DFT results

Q: What does RPBE give for GeO4Si(110) (I41md) (film 4.3 angstroms in thickness)?
A: The ionization energy is 8.44 eV.

Task: estimate the DFT-PBEsol result for BiO6Pb2S6Sb3 (P1).
Answer: compression modulus 64 GPa

Q: What does DFT (LDA) give for the (001) surface of diamond-cubic Ge (Fd-3m) (7.1 Å film, hydrogen-capped)?
A: The EA is 3.05 eV.

Q: What does DFT (r2SCAN) give for GeZr (Fm-3m)?
A: The density of states N(E) averaged over approximately E_F ± 0.2 eV is 0.214 states/eV per atom and the ⟨v_F⟩ is 5.117 10⁵ m/s.

Task: estimate the DFT (r2SCAN) result for Sb substituting for Sn (site 1 of 2) in BeCdSn2P4 (I-4) (1 in 8).
Answer: lattice parameter a 5.663 Å, c 11.33 Å, avg. dopant–NN distance (4 neighbors) 2.561 Å and relative change in volume per atom 0.754 %

Q: What does LDA (VWN) give for an atomically thin sheet of BrIn (Cmcm) (3 layers thick)?
A: The computed direct band gap is 1.479 eV.
In the lab, bulk BrIn (Cmcm) shows a smallest direct gap of 2.33 eV (2 K, polarised reflection).

Task: estimate the DFT-PBE result for a (10-10)-oriented slab of AuCuSb2 (with a thickness of about 11 Å).
Answer: computed energy gap 0.00 eV

Q: What does DFT (r2SCAN) give for Ge7SeTe6 (R3)?
A: The computed largest spacing between adjacent energy levels near the Fermi level is 0.609 eV and the computed occupied-unoccupied gap is 0.609 eV.

Q: What does DFT (r2SCAN) give for a neutral C-on-S antisite in Zr2CS MAX phase (P63/mmc) (32-atom cell)?
A: The density of states N(E) averaged over approximately E_F ± 0.4 eV is 0.243 states/eV per atom.

Q: What does DFT-PBE give for As2Ni (Fm-3m)?
A: The computed energy gap is 0.00 eV.
Experimentally, As2Ni (β, rammelsbergite, marcasite type, Pnnm) has a band gap of 0.05 eV (ceramic, thermal gap, approximate, from data at 400-500 K, resistivity vs temperature).

Q: What does DFT (LDA) give for MgO2Zn(11-20) (P3m1) (film 4.9 angstroms in thickness)?
A: The ionization energy is 5.97 eV.

Task: estimate the revTPSS result for wurtzite BeO(10-10) (film 9.3 angstroms in thickness).
Answer: ionization energy 7.07 eV

Q: What does PBEsol+D3 give for chalcopyrite AgInS2 (I-42d) (remark: doubtful: it includes the strain energy of another functional's geometry)?
A: The ΔE_f is -0.52 eV per atom.

Q: What does DFT-PBE give for LaO4Ta(010) (Cmc21) (film 22.5 angstroms in thickness)?
A: The mean nearest-neighbour distance is 2.036 Å, the slab thickness d between the centres of the outermost atoms is 20.72 Å and the shortest interatomic distance is 1.881 Å.

Task: estimate the DFT-PBEsol result for a neutral As monovacancy (VAs) in CuAu-ordered AlAs2In (P-4m2) (32-atom supercell) (remark: doubtful).
Answer: net spin magnetic moment per cell 0.001 Bohr magnetons and max. atomic spin moment m_s 0.000 Bohr magnetons

Task: estimate the DFT-PBE result for a sheet of SnGeSe2 (Pmc21) (2 layers) (remark: doubtful).
Answer: ionization energy 4.16 eV